Computed values

With DFT (r2SCAN), we obtain for LiTaIrAl in F-43m (+4.5% biaxial strain in the (001) plane) a lowest optical phonon frequency at Γ (imaginary shown as negative) of 144.1 cm^-1. With HISS+SOC, we obtain for ReO3-type WO3 (+6.75% shear strain between [001] and [110]) a calculated band-gap energy of 2.1 eV. When unstrained WO3 (monoclinic, P21/c) is measured, the band gap is 2.61 eV (powder, UV-vis diffuse reflectance). With DFT (r2SCAN), we obtain for Zr2Ru3IrSi3 in Amm2 a ρ_calc of 9.397 g/cm³, a ⟨d_NN⟩ of 2.496 angstrom, a lattice parameter along the a axis of 3.848 angstrom, a b-axis length of 10.56 angstrom, a c of 6.629 angstrom and a ⟨d⟩ from the Ir site to its 5 NNs of 2.529 angstrom. Calculations on In2Ga5As7 in R3m with DFT (r2SCAN) yield an enthalpy of formation of -0.4 eV/atom.